compound, symmetry, case, method, remark, result, experiment
Au1 Cu1 Sn2, -, "(10-10) film, roughly 7 Å in thickness, outermost Sn sites occupied by In", PBEsol, -, density of states within about 0.2 eV of the Fermi energy 0.423 states/eV per atom, -
MnP-type nickel germanide, -, "(001) facet, 5.8 Å thick", PBEsol, -, density of states within about 0.2 eV of the Fermi energy 0.569 states/eV per atom, -
Al1 Ga1 In1 P3, #156, "(11-20) facet, 4.0 Å thick", PBE0@PBE, -, computed E_gap 3.5 eV, -
Al1 Ga1 S3, #12, -, PBEsol, doubtful, hole effective mass (harmonic mean over directions) 0.887 m_0, -
Ge2 Se1 Sn1 Te2, #156, "neutral vacancy on the selenium sublattice, 24 atoms per supercell, pure elements as reference", AM05, -, defect formation enthalpy ΔH_f 2.3 eV, -
ε-titanium monoxide, -, "(10-10) facet, 11.4 Å thick", LDA, -, specific surface energy 2.4 J m-2, -
ordered W0.25Mo0.75Te2, #187, "aluminum-for-molybdenum substitution (site 2 of 2), substituted fraction x = 1/9", PBE, -, computed HOMO-LUMO gap 0.000 eV, -
Cu1 Zn1, #166, "(11-20) facet, 7.9 Å thick", MACE-MPA-0 (machine-learned potential), -, specific surface energy 1.1 J m-2, -
ordered ZnS0.5Se0.5, #160, "(11-20) facet, 7.9 Å thick", WC, -, valence band maximum below the vacuum level 5.9 eV, -
Cd2SeTe, Pmn21, -, PBE0@PBE, -, computed E_gap 1.7 eV, -
CdI2-type ferrous bromide, #164, -, r²SCAN+rVV10, -, magnetization M 1.3 μB/atom, "saturation moment per atom = 1.416 μB (in a saturating field, 4.2 K, magnetization above the metamagnetic transition at 3.15 T)"
PbWO4, C2/c, "neutral O interstitial, 24-atom cell, from the pure elements", PBE, doubtful: it includes the strain energy of another functional's geometry, defect formation enthalpy ΔH_f 2.3 eV, -
Ag1 Cu1 Zr4, #12, -, SevenNet-0 (machine-learned potential), -, ΔE_f -0.1 eV/atom, -
F8 Fe1 Mg3, #65, "neutral vacancy on the fluorine sublattice (site 2 of 3), 24-atom supercell", PBEsol, -, computed widest band gap in the vicinity of the Fermi level 1.466 eV; computed HOMO-LUMO gap 0.000 eV, -
Pt1 Te1, #166, "neutral vacancy on the platinum sublattice, 28-atom simulation cell, Te-rich chemical potentials", PBE, -, defect formation enthalpy ΔH_f 1.1 eV, -
wolframite indium tantalate, -, "(001) facet, 7.8 Å thick", r2SCAN, -, valence band maximum below the vacuum level 6.9 eV, -
ThSi (thorium monosilicide), #62, "yttrium-for-thorium substitution, substituted fraction x = 1/16", r2SCAN, -, a-axis length 7.976 angstrom; b 4.112 angstrom; c 5.912 angstrom; ⟨d⟩ from the doped site to its 7 NNs 3.080 angstrom; relative change in volume per atom -0.632 %, -
B1 N2 Sc1, #12, -, PBE, -, density of states within about 0.2 eV of the Fermi energy 0.113 states/eV per atom, -
BaSrTi2O6, I4mm, "Nb substituting for Ti, 1 in 6", PBE, -, a-axis length 5.658 angstrom; c 8.017 angstrom; ⟨d⟩ from the doped site to its 5 NNs 2.004 angstrom; relative change in volume per atom 0.116 %, -
Fe6 Ge1 Pt1, #123, -, PBE, -, volume per atom 12 Å³ per atom, -
Mg1 O6 Sn2 Zn1, #146, "bismuth-for-tin substitution (site 2 of 2), substituted fraction x = 1/8", HSE06, -, computed HOMO-LUMO gap 0.850 eV; net μ_spin per cell 1 μ_B; largest atomic spin magnetic moment 0.175 μ_B, -
Hf2 S7 Se1 Sn2, #8, "neutral tin antisite on the hafnium site, 24-atom supercell", LAK, -, computed widest band gap in the vicinity of the Fermi level 0.989 eV; computed HOMO-LUMO gap 0.989 eV, -
Cd2 Ge1 Li4 O8 Si1, #6, -, LDA, -, volume per atom 11 Å³ per atom, -
CdCl2 (cadmium(II) chloride), #115, "sheet, number of layers: 3", PBE+D3, -, valence band maximum below the vacuum level 7.8 eV, -